In experiments on AlSb (F-43m), the band gap is 1.6 eV. According to r2SCANh, zinc-blende aluminium antimonide has a theoretical bandgap energy of 1.9 eV.
According to r2SCAN+rVV10, PbZn31Te32 (Pm) has a theoretical bandgap energy of 1.1 eV.
In experiments on CuBr (F-43m), the band gap is 3.05 eV (zinc blende, 298 K). At the HSE level, gamma-copper monobromide (F-43m) shows a theoretical bandgap energy of 2.2 eV.
According to HSE, BiGaO$_{3}$ (Cmc2$_{1}$) has a theoretical bandgap energy of 4.1 eV.
At the HSE level, Ba$_{9}$La$_{2}$S$_{12}$ (C2/m) shows a theoretical bandgap energy of 3.2 eV.
At the r2SCANh level, Ge$_{3}$HfMgO$_{9}$ (R-3) shows a theoretical bandgap energy of 5.9 eV.
At the r²SCAN level, F$_{2}$InKO$_{2}$ (P4$_{2}$/mmc) shows a theoretical bandgap energy of 0.9 eV.
According to DD-RSH-CAM with spin-orbit coupling, As$_{2}$H$_{6}$Si$_{3}$ (I-43m) has a theoretical bandgap energy of 5.1 eV.